We ran PBE on the (001) surface of Y2Hf4W9Re3 in C2/m and found that its work function Φ is 2.57 eV.

When tetragonal La3Ni4Si4 in I4/mmm, tetragonal is calculated with r2SCAN, the E_f is -0.74 eV/atom.

When threefold vacancy beside Sc in HfO2 at Δμ(O) = −1 eV is calculated with VASP (PBEsol, Makov-Payne), the defect relaxation energy for the first captured electron is 1.04 eV, the optical ionization energy of the first trapped electron is 2.15 eV and the E_binding is 0.920 eV.

We ran HSE06 on tetragonal BaYbSbH in P4/nmm, tetragonal and found that its calculated direct band gap is 0.83 eV.

When Al2O3: α-Al2O3 with 1 C and 1 N added, and 1 Al and 2 O removed, structure ac2a6a is calculated with our DFT code (PBEsol), the net change in energy since the start is -1.16 eV.

When AsSeI in P63mc is calculated with vdW-DF3-opt2, the volume per atom is 28.6 Å3/atom. As measured, AsSeI (P21/c) has a volume of 30.09 Å³/atom (diffraction).

When hexagonal Na2LiAu3 in P63/mmc, hexagonal is calculated with r2SCAN, the calculated density is 9.28 g cm⁻³, the formation energy with respect to competing phases is -34 meV atom⁻¹, the cohesion energy is 2.78 eV/atom and the DOS at EF is 0.25 per eV per atom.

We ran r2SCAN, against HSE06's band edges on the H interstitial in rhombohedral NaIrSe2 in R-3m, rhombohedral and found that its donor energy level below the bottom of the conduction band is 0.80 eV, its acceptor ionization energy ΔEA from the valence band edge is 0.95 eV and its deepest defect level measured from the nearest band edge is 0.80 eV.

We ran r2SCAN on tetragonal HfPd2Ag in I4/mmm, tetragonal and found that its magnetic moment per atom is 0.00 Bohr magnetons per atom.

When Li2SiTe3 in Cmc21 is calculated with HSE06, the calculated direct band gap is 2.28 eV.

When K3VO4·2H2O in I-42d is calculated with r2SCAN, the stabilization energy due to electron self-trapping is 1.25 eV, the self-trapped electron level depth is 2.74 eV and the V-centered electron polaron level depth is 2.74 eV.

We ran HSE06 on cubic Sr2PCl in Fd-3m, cubic and found that its calculated electronic band gap is 2.10 eV.

We ran r2SCAN on rhombohedral Li2TiTeO6 in R-3, rhombohedral and found that its E_f is -2.17 eV/atom.

We ran PET-MAD on the (100) face of tetragonal Zr2Ni2SnSb in P-4m2, tetragonal and found that its ΔE_ads of undissociated CH4 (relaxed and computed with an ML potential) is -0.56 eV and its MLIP energy of adjacent coadsorbed CH4 fragments (MLIP-relaxed structures) is -1.30 eV.

We ran r2SCAN+rVV10 on LaEuAsSe in P4/mmm and found that its volume per atom is 28.7 Å3/atom.

When the (0001) face of rhombohedral CsLuTh3As5 in R3m, rhombohedral is calculated with PBE, the surface formation energy is 0.33 J m-2.

We ran r2SCAN on orthorhombic TbCo2In in Pmma, orthorhombic (remark: 4f moments left out; the magnetic order is undecided) and found that its magnetic moment per atom is 0.00 Bohr magnetons per atom.

When 30 nm of silicon doped with arsenic to 1×10²¹ cm⁻³ over a background boron concentration of 1×10¹⁸ cm⁻³ following a 0.04 s anneal at 1250 °C with 0.8 times the interstitial density is calculated with our DFT code (PBEsol), the drive-in is 6.39 nm, the resistance per square is 184 Ω/sq, the doping profile steepness at the junction is 0.718 nm/decade and the active surface doping concentration is 22.0 10¹⁹ cm⁻³.

We ran r2SCAN on orthorhombic LuNiB4 in Cmmm, orthorhombic and found that its E_f is -0.59 eV/atom.

We ran r2SCAN with broken-symmetry determinants on the NV⁻ center with one side and one back Sn atom in 3C-SiC containing 4.9% ¹³C and 2.5% ²⁹Si under (+1.2, +0.6, 0)% strain and found that its energy of the spin-zero state above the triplet is 0.11 eV.

When cubic Cs2SiF6 in Fm-3m, cubic is calculated with r2SCAN, the EST (hole) is 1.72 eV and the separation between the STH level and the top of the valence band is 5.99 eV.

We ran learned potential, on a structure that it relaxed and DFT didn't on the (010) face of orthorhombic Ni4SiP in Pmc21, orthorhombic and found that its MLIP adsorption energy E_ads of H at the MLIP-relaxed geometry is -0.49 eV.

When tetragonal AcIrSi in I41md, tetragonal is calculated with r2SCAN, the magnetic moment per atom is 0.00 Bohr magnetons per atom.

We ran our DFT code (PBE-D4) on SiO2 (ATO, 330 K, 4 bar) (20% Xe, balance Kr, regeneration at 0.02 bar) and found that its working capacity Δq is 0.292 mmol/g and its fraction released is 24.3 %.

We ran r2SCAN on CeNiSn in Pnma and found that its calculated density is 8.13 g cm⁻³, its formation energy with respect to competing phases is 27 meV atom⁻¹, its cohesion energy is 4.59 eV/atom and its DOS at EF is 1.07 per eV per atom.

We ran r2SCAN on the (110) face of cubic ScNi2In in Fm-3m, cubic and found that its CH4 adsorption energy ΔE_ads in the molecular state from r2SCAN is -0.19 eV.

We ran r2SCAN on orthorhombic BiCd2O2(PO4) in Pna21, orthorhombic and found that its electronic dielectric constant is 3.81, its lowest Γ-point optical vibrational wavenumber is 26 1/cm and its highest phonon frequency at Γ with the non-analytical term correction is 1092 1/cm.

We ran r2SCAN on hexagonal Li2WN2 in P63/mmc, hexagonal and found that its calculated density is 8.62 g cm⁻³ and its cohesion energy is 4.95 eV/atom.

When ThRhPt in I4/mmm is calculated with r2SCAN, the volume per atom is 20.5 Å3/atom.

We ran G0W0 from r2SCAN on PbTiO4 in P2/c and found that its quasi-particle gap from single-shot GW is 2.90 eV.

When orthorhombic AcOs2B2 in Fddd, orthorhombic is calculated with r2SCAN, the magnetic moment per atom is 0.00 Bohr magnetons per atom.

When Pd on 2-plane AlP on GaP(110) is calculated with PBEsol, the log₁₀ D(E_midgap) is 13.67 per eV and cm² and the ideal work of adhesion is 2.13 J m-2.